monoclinic ZnSiO3 (C2/m, no. 12), (100)-oriented surface, t_film = 17.8 Å
functional: HSE06@PBE
calculated smallest direct gap: 3.106 eV

Cr2TaNbO8 (Imm2)
functional: DFT (PBEsol)
net magnetization: 0.5 μB per atom

orthorhombic Ga2AlAs3 (Imm2, no. 44), (010)-oriented surface, t_film = 6.1 Å
functional: DFT (PBE)
calculated smallest direct gap: 0.817 eV

tetragonal RbAlHf2S6 (P4/mmm, no. 123)
functional: mBJ
remark: doubtful
hole effective mass m_h* harmonically averaged over directions: 0.985 m_0

KNaPt4Se3S3 (Cm)
functional: DFT (PBE)
average volume per atom: 24 Å³ per atom

rhombohedral WS2, sheet, 2 layers thick
functional: HSE06 hybrid DFT
calculated electronic band gap: 2.0 eV
measured: WS2 (R3m): band gap 2.38 eV (nanostructure, 1 layer, 295 K, scanning tunnelling spectroscopy)

trigonal Ga2SeS (P3m1, no. 156), sheet, 3 layers thick
functional: PBE+D3
cleaving energy: 0.3 J/m²

bcc Fe, (001)-oriented surface, t_film = 7.0 Å
functional: DFT (PBEsol)
average nearest-neighbor distance: 2.417 Å
film thickness measured between the outermost atomic centers: 5.596 Å
smallest interatomic separation: 2.411 Å